First-principles data

When perovskite KCoF3 in Pm-3m is calculated with r2SCAN, the unit-cell parameter a is 4.052 Å. In the lab, it shows a = 4.08 Å (perovskite, cubic or pseudocubic cell).
We ran r²SCANh on tetragonal BiOI in P4/nmm, no. 129 (remark: the highest polar mode's) and found that its zone-centre transverse optical phonon frequency is 461 cm-1.
When KNbO3 in Pm-3m is calculated with HSEsol, the formation energy per atom is -2.67 eV/atom. In experiments on KNbO3 (orthorhombic perovskite, Amm2), the formation enthalpy is -1336 kJ/mol (powder, 298 K, oxide melt solution calorimetry with thermochemical cycle).
When Be in P63/mmc is calculated with r²SCANh, the incompressibility is 125 GPa. In experiments on it, the bulk modulus is 115.7 GPa (hexagonal, single crystal, 200 K, Reuss value from single-crystal elastic constants).
We ran PBEsol on Sr5Nb4O15 in P-3c1 and found that its high-frequency relative permittivity is 4.95.
When Na<sub>2</sub>In<sub>2</sub>GeSe<sub>6</sub> in Cc, no. 9 is calculated with PBE+D3, the V/N is 28.0 Å^3/atom. In the lab, Na2In2GeSe6 (Cc) shows a volume of 28.33 Å³/atom (293 K, diffraction).
When cubic Laves phase CeAl<sub>2</sub> is calculated with vdW-DF-cx, the formation energy per atom is -0.43 eV/atom. In the lab, it shows a formation enthalpy of -42 kcal/mol (298 K).
When CaCuP<sub>2</sub>O<sub>7</sub> in P2<sub>1</sub>/c, no. 14 is calculated with RPBE, the V/N is 13.0 Å^3/atom. When it is measured, the volume is 11.77 Å³/atom (diffraction).
We ran HSE06 on rock-salt AgCl and found that its G (polycrystalline average) is 8.20 GPa, its tensile modulus (isotropic) is 23.1 GPa, its aggregate Poisson's ratio is 0.407, its c<sub>11</sub> is 53.9 GPa, its c<sub>12</sub> is 35.4 GPa and its c<sub>13</sub> is 35.4 GPa. As measured, it has a shear modulus of 8.1 GPa (rock salt, 300 K, Hill average of single-crystal constants, ultrasonic pulse), a Young's modulus of 20 GPa, a Poisson's ratio of 0.41 (cerargyrite), a C11 of 60 GPa (single crystal, 298 K) and a C12 of 36.11 GPa (NaCl type, single crystal, 300 K, adiabatic).
When Mn3Si in Fm-3m is calculated with r2SCAN, the unit-cell parameter a is 5.652 Å. Measurements on it find a = 5.722 Å (cubic DO3 (ordered Fe3Al type), powder X-ray diffraction).
When EuB6 in Pm-3m is calculated with optB86b-vdW, the V/N is 10.2 Å^3/atom. Experiment gives it a volume of 10.51 Å³/atom (diffraction).
When anatase TiO<sub>2</sub> in I4<sub>1</sub>/amd, no. 141 is calculated with r²SCAN0 (remark: the highest of several in any direction), the zone-center LO phonon frequency is 912 cm-1.
We ran PBE+D3 on 1T-TiSe<sub>2</sub> (remark: the same as without the splitting, since it is a metal in PBE+D3) and found that its ω<sub>max</sub>(Γ) with LO-TO splitting is 311 cm-1.
When Si2ON2 in Cmc21 is calculated with HSE06, the calculated electronic band gap is 6.58 eV.
We ran HSE06+D3 on AlN and found that its unit-cell parameter a is 3.083 Å and its c lattice constant is 4.923 Å. Measurements on it find a = 3.111, c = 4.978 Å.
We ran PBE0 on NaCl-type YbP and found that its V/N is 22.3 Å^3/atom. In experiments on it, the volume is 21.39 Å³/atom (diffraction).
We ran HSE06+D3 on titanite-type CaSi2O5 in C2/c and found that its c<sub>33</sub> is 394 GPa, its c<sub>44</sub> is 27.4 GPa and its c<sub>66</sub> is 99.3 GPa.
When monoclinic CsH<sub>2</sub>PO<sub>4</sub> in P2<sub>1</sub>/m, no. 11 is calculated with HSEsol, the formation energy per atom is -1.98 eV/atom. Measurements on it find a formation enthalpy of -374 kcal/mol (298 K).
When rutile-type ZnF<sub>2</sub> is calculated with PBEsol, the static dielectric constant κ is 8.1.
We ran HSE06 on Na<sub>2</sub>O<sub>2</sub> in P-62m, no. 189 and found that its calculated minimum direct band gap is 4.41 eV.
We ran PBEsol on skutterudite RhSb<sub>3</sub> and found that its G (polycrystalline average) is 56.4 GPa, its tensile modulus (isotropic) is 143 GPa, its aggregate Poisson's ratio is 0.264, its c<sub>11</sub> is 194 GPa, its c<sub>12</sub> is 53.9 GPa and its c<sub>13</sub> is 53.9 GPa.
When Na<sub>2</sub>B<sub>8</sub>O<sub>13</sub> in P2<sub>1</sub>/c, no. 14 is calculated with BLYP, the V/N is 11.7 Å^3/atom. In experiments on it, the volume is 10.60 Å³/atom (diffraction).
We ran r²SCAN+rVV10 on chalcopyrite CuGaS2 in I-42d and found that its cohesive energy is 4.04 eV/atom.
When Pb4V2O4(Se2O5)(SeO3)4 in Fdd2 is calculated with r²SCAN+D3, the calculated electronic band gap is 2.50 eV.